Task: estimate the BEEF-vdW result for Zr2Si3Ge (Amm2) (fixed W2Si3Ge cell).
Answer: DOS near EF (about ±0.2 eV) 0.531 states/eV per atom

Task: estimate the DFT (PBEsol) result for La2NiO4 (I4/mmm) ((001)-plane biaxial strain: +1%).
Answer: DOS near EF (about ±0.2 eV) 0.258 states/eV per atom, spin polarisation in the vicinity of the Fermi level -51.56 % and maximum atom-resolved spin moment 0.410 μ_B
Measurements on unstrained La2NiO4 (P42/ncm) find an ordered moment of 1.7 μB (for Ni, roughly).

Task: estimate the optB88-vdW result for Y3Ru2Zn4 (C2/m).
Answer: DOS near EF (about ±0.2 eV) 0.592 states/eV per atom

Task: estimate the vdW-DF-cx result for Ni5Co2Sn (I4/mmm).
Answer: DOS near EF (about ±0.2 eV) 1.037 states/eV per atom, spin polarisation in the vicinity of the Fermi level -51.04 % and maximum atom-resolved spin moment 1.620 μ_B

Task: estimate the vdW-DF2 result for ZrInSn (Cmcm).
Answer: DOS near EF (about ±0.2 eV) 0.525 states/eV per atom

Q: What does DFT (LDA) give for In4SSeTe4 (Cm) (fixed Sb4SSeTe4 cell)?
A: The DOS near EF (about ±0.2 eV) is 0.177 states/eV per atom.

Q: What does WC give for Sr2Pd3ZnGe4 (P-4m2) ([001] axis strained uniaxially by -1%)?
A: The DOS near EF (about ±0.2 eV) is 0.441 states/eV per atom.

Q: What does BEEF-vdW give for NbIr8 (I4/mmm)?
A: The DOS near EF (about ±0.2 eV) is 0.890 states/eV per atom.

Q: What does DFT (r2SCAN) give for TiVCr2N4 (Pmm2) (P = 4.5 GPa)?
A: The DOS near EF (about ±0.2 eV) is 0.484 states/eV per atom, the spin polarisation in the vicinity of the Fermi level is 42.57 % and the maximum atom-resolved spin moment is 2.744 μ_B.

Q: What does DFT (PBEsol) give for CeV2 (P6/mmm) (on the lattice of LuV2)?
A: The DOS near EF (about ±0.2 eV) is 2.349 states/eV per atom, the average vF is 1.970 10⁵ m/s, the spin polarisation in the vicinity of the Fermi level is 10.45 % and the maximum atom-resolved spin moment is 0.272 μ_B.

Q: What does MVS give for TiRh3 (Pm-3m) (remark: doubtful: the k-mesh, or the interpolation on it, may be too coarse)?
A: The DOS near EF (about ±0.2 eV) is 0.941 states/eV per atom.

Task: estimate the rev-vdW-DF2 result for Si5C3Ge2 (P3m1).
Answer: DOS near EF (about ±0.2 eV) 0.200 states/eV per atom

Q: What does BEEF-vdW give for Ba2PtNi3 (R-3m) ([0001] axis strained uniaxially by -1%)?
A: The DOS near EF (about ±0.2 eV) is 0.443 states/eV per atom.

Q: What does DFT (PBEsol) give for Fe2Pt2CoNi2 (C2/m)?
A: The DOS near EF (about ±0.2 eV) is 0.932 states/eV per atom, the spin polarisation in the vicinity of the Fermi level is -63.86 % and the maximum atom-resolved spin moment is 2.762 μ_B.

Task: estimate the DFT (r2SCAN) result for La3Cd4 (Immm) (fixed La3Ga4 cell).
Answer: DOS near EF (about ±0.2 eV) 1.343 states/eV per atom

Task: estimate the DFT (r2SCAN) result for V4Pd3Pt (Fmm2).
Answer: DOS near EF (about ±0.2 eV) 1.158 states/eV per atom

Task: estimate the PBEsol+SOC result for YFeB (P4/nmm) ((001)-plane biaxial strain: +2%).
Answer: DOS near EF (about ±0.2 eV) 1.086 states/eV per atom and max. abs. orbital moment on a single atom 0.003 μ_B

Q: What does DFT (r2SCAN) give for ScPdSn (P-62m) ([0001] axis strained uniaxially by -2%)?
A: The DOS near EF (about ±0.2 eV) is 0.331 states/eV per atom, the strain energy is 1.975 meV/atom and the uniaxial tensile stress (negative in compression) is -1.536 GPa.

Q: What does DFT (r2SCAN) give for FeB4 (Pnnm) (-1.5% biaxial strain in the (001) plane)?
A: The DOS near EF (about ±0.2 eV) is 0.332 states/eV per atom, the strain energy is 7.260 meV/atom and the average in-plane normal stress (+ tensile, − compressive) is -11.06 GPa.

Task: estimate the hybrid DFT (HSE06) result for Mn3Fe2Pt (P3m1) (remark: not the ground state).
Answer: DOS near EF (about ±0.2 eV) 0.385 states/eV per atom, spin polarisation in the vicinity of the Fermi level -33.67 % and maximum atom-resolved spin moment 4.249 μ_B

Task: estimate the PBEsol+SOC result for Tb2O3 (P-3m1) (+1% biaxial strain in the (0001) plane).
Answer: DOS near EF (about ±0.2 eV) 2.635 states/eV per atom, maximum atom-resolved spin moment 5.749 μ_B and max. abs. orbital moment on a single atom 1.609 μ_B

Q: What does DFT (r2SCAN) give for Ru3Ni (I4/mmm) (P = 2 GPa)?
A: The DOS near EF (about ±0.2 eV) is 1.319 states/eV per atom and the average vF is 3.434 10⁵ m/s.

Task: estimate the DFT (PBEsol) result for Nb5MoSn2 (P-4m2).
Answer: DOS near EF (about ±0.2 eV) 1.124 states/eV per atom

Task: estimate the v2-sregTM result for Pt8Sn (I4/mmm) ((110)-plane biaxial strain: +1.6%).
Answer: DOS near EF (about ±0.2 eV) 1.011 states/eV per atom